Hg2Ni2OF6 (Fd-3m): theory against experiment

Volume
- calculated, PBE+U: 13.19 Å³/atom
- calculated, r2SCAN: 12.58 Å³/atom
- calculated, r2SCAN+U: 12.65 Å³/atom
- calculated, r2SCAN+rVV10: 12.42 Å³/atom
- calculated, r2SCAN+U+rVV10: 12.48 Å³/atom
- lab: 12.51 Å³/atom (diffraction)

Lattice constant a
- calculated, PBE+U: 10.51 Å
- lab: 10.326 Å (pyrochlore)